Within r²SCAN, RhCoAl$_2$ (C2/m) (remark: not the ground state; doubtful) is found to have a volume of 13.1 A^3/atom.
cubic Sr$_2$CaWO$_6$ (external pressure of 2 GPa) was studied in PBEsol, where its volume equals 13.7 A^3/atom. In the lab, Sr2CaWO6 (P21/c) at ambient pressure shows a volume of 13.84 Å³/atom (293 K, diffraction).